At the Boltzmann equation in PET-MAD, on a structure that the potential relaxed and DFT didn't level, LuCl (space group P-6m2) (temperature: 300) shows an average phonon broadening relative to mode frequency at room temperature from the BTE with a machine-learning force field of 14.49 %. According to r2SCAN meta-GGA, the (2-1-12) surface of BaGeTeO6 (space group P312) has an IP of 6.57 eV. At the r2SCAN+D4 level, orthorhombic SiSe (space group Cmc2_1) shows a ΔHf of -0.34 eV atom⁻¹. According to r2SCAN+U, tetragonal MoO2F (space group I4/m) (remark: the magnetic order is undecided) has a highest magnetic moment on any atom of 0.43 μB, a magnetisation μ0M of 0.21 T and an E(lowest non-FM order) − E(FM) of 0.0 meV per magnetic atom. According to PBEsol, with HSE06's band energies, orthorhombic ZnBe3Se4 (space group Pmn2_1) (carriers: holes) has a hole mobility μh along the most favorable axis, calculated with full matrix elements of 240 cm²/(V s), a product of the hole mobility and the 3/2 power of the relative DOS effective mass of 70 cm²/(V s), a momentum scattering time of holes of 57 fs, a magnitude of the thermoelectric power α for hole doping of 10¹⁸ cm⁻³ within that model of 380 μV/K, an acoustic-phonon contribution to the hole resistivity, to the nearest 5% of 5 % and a HSE06 valence-band density-of-states mass of 0.57 m_e. According to r2SCAN+rVV10, hexagonal InCTe (space group P-6m2) has a theoretical energy gap of 0.05 eV. According to HSE06 hybrid DFT, Ba2MgB6O12 (space group R-3) has a volume of 11.6 Å3/atom. Experimentally, it has a volume of 11.57 Å³/atom (293 K, diffraction). At the Boltzmann equation in PET-OMat, on a structure that the potential relaxed and DFT didn't level, cubic Ba2FeSbO6 (space group Fm-3m) (temperature: 300, grain: 50) shows a mean phonon thermal conductivity κph at room temperature and 50 nm grain size from the Boltzmann transport equation with a machine-learned interatomic potential of 3.55 W/mK.